Q: What does DFT (PBEsol) give for AuGeY [#186] (remark: doubtful)?
A: The DOS near EF (about ±0.2 eV) is 0.153 states/eV per atom.

As measured, NbN (Fm-3m) has a plasma energy of 9.15 eV (film, Drude-Lorentz fit to a published dielectric function) and a plasma energy of 7.17 eV (film, 295 K, Drude-Lorentz fit to published optical spectra).
Q: What does DFT (r2SCAN) give for δ′-niobium nitride (-1% biaxial strain in the (0001) plane)?
A: The DOS near EF (about ±0.2 eV) is 0.169 states/eV per atom, the mean magnitude of the group velocity on the Fermi surface is 4.436 10⁵ m/s, the orientationally averaged unscreened plasma frequency is 3.012 eV, the intraband plasma energy for polarisation parallel to the basal plane is 2.819 eV, the ωp ∥ c is 3.365 eV and the (ρλ)_avg over directions is 26.27 10⁻¹⁶ Ω m².

Q: What does DFT (PBEsol) give for C2HfTi [#141]?
A: The DOS near EF (about ±0.2 eV) is 0.143 states/eV per atom, the Voigt–Reuss–Hill shear modulus is 182.1 GPa, the E_Hill is 440.6 GPa, the elastic stiffness coefficient c11 is 531.2 GPa, the elastic stiffness coefficient c12 is 109.0 GPa and the elastic stiffness coefficient c13 is 115.2 GPa.

Task: estimate the DFT (LDA) result for hafnium dibromide [#225].
Answer: DOS near EF (about ±0.2 eV) 1.495 states/eV per atom, orientationally averaged unscreened plasma frequency 3.129 eV and (ρλ)_avg over directions 11.71 10⁻¹⁶ Ω m²